At the DFT-PBEsol level, silicon carbide (space group I2_12_12_1) shows a softest optical mode frequency at q = 0 (negative if unstable) of 221.6 1/cm.
At the DFT-PBEsol level, BaCuO2SeSr (space group I4/mmm) (biaxial ε∥ = +1%, (001) plane) shows a N(E) within ~0.4 eV of EF of 0.373 states/eV per atom, an E_strain of 2.401 meV atom⁻¹ and a half-trace of the in-plane stress tensor (compression negative) of 1.968 GPa.
At the DFT-HSE06 level, Ba2SrCa (space group Cmmm) shows a N(E) within ~0.2 eV of EF of 1.080 states/eV per atom.
At the DFT-HSE06 level, ordered Cd0.5Zn0.5PbSb2 (space group I-4) shows an enthalpy of formation of -0.01 eV/atom.
According to DFT-r2SCAN, hexagonal diamond Si (space group P63/mmc) (+1% uniaxial strain along [0001]) (remark: without LO-TO splitting) has an ω_max(Γ) of 512 1/cm. Measurements on unstrained Si (4-layer polytype, P63/mmc) find a highest zone-centre phonon of 516 cm⁻¹ (powder, Raman at room temperature).
According to r2SCAN+rVV10, CdI2-type germanium diiodide (space group P-3m1) (biaxial ε∥ = -0.75%, (0001) plane) has a lattice parameter along the a axis of 4.192 Å, a c-axis length of 6.930 Å, a density of 5.139 g cm⁻³, an average nearest-neighbour interatomic distance of 2.993 Å, a minimum distance from Ge to its nearest neighbors of 2.993 Å and a longest Ge–X distance (X = first-shell neighbor) of 2.993 Å. Experimentally, unstrained GeI2 (P-3m1) has a = 4.251, c = 6.828 Å (X-ray powder diffraction).
At the DFT-HSE06 level, ordered GaP0.5As0.375Sb0.125 (space group P3m1) shows an enthalpy of formation of -0.42 eV/atom.
According to HISS, Ge2LaMnPd (space group F222) has a N(E) within ~0.4 eV of EF of 0.234 states/eV per atom, a spin polarization P close to the Fermi level of 6.55 % and a largest on-site spin moment of 4.407 Bohr magnetons.
According to PET-MAD-S 1.6 (machine-learned potential), GaI4In2Na (space group P2/m) has a polycrystalline shear modulus in the Voigt-Reuss-Hill approximation of 6.59 GPa, a Hill-averaged Young's modulus of 17.42 GPa, a Poisson's ratio (Voigt–Reuss–Hill average) of 0.322, an aggregate compressional wave velocity VP of 2.357 km/s, a transverse sound velocity vt of the polycrystalline aggregate of 1.207 km/s and an elastic-constant Debye temperature TD of 119.6 K.
At the DFT-HSE06 level, BiSbNb2O8 (space group P-1) shows a computed energy band gap of 3.63 eV.
At the SevenNet-0 (machine-learned potential) level, F6NaPtRb (space group P312) shows a softest optical mode frequency at q = 0 (negative if unstable) of 42.41 1/cm.
According to RS-DDH, wurtzite cadmium sulfide (ε_[11-20] = -2%, uniaxial) has a computed energy band gap of 2.22 eV. In experiments on unstrained CdS (wurtzite, P63mc), the band gap is 2.41 eV (300 K).
At the DFT-PBEsol level, Al6Rh4TaTi (space group I4/mmm) shows a N(E) within ~0.4 eV of EF of 0.354 states/eV per atom, a polycrystalline shear modulus in the Voigt-Reuss-Hill approximation of 97.26 GPa, a Hill-averaged Young's modulus of 247.3 GPa, a highest zone-center phonon frequency of the computed cell of 397.8 1/cm, an E_mix (ref. TiRh2Al3 and TaRh2Al3, both P4/mmm) of -8.962 meV atom⁻¹ and a Poisson's ratio (Voigt–Reuss–Hill average) of 0.271.
According to DFT (LDA), Cd3HgS2Se2 (space group R3m) has a polycrystalline shear modulus in the Voigt-Reuss-Hill approximation of 16.66 GPa, a Hill-averaged Young's modulus of 45.76 GPa, an elastic stiffness constant C11 of 87.78 GPa, an elastic stiffness constant C12 of 48.63 GPa, an elastic stiffness constant C13 of 43.62 GPa and an elastic stiffness constant C33 of 93.29 GPa.
According to DFT-PBEsol, Y2SiMoO8 (space group I-4) (remark: without LO-TO splitting) has an ω_max(Γ) of 875 1/cm.
According to LAK, InAlO3 (space group R3m) (remark: doubtful) has a hole effective mass (harmonic mean over directions) of 1.588 mₑ.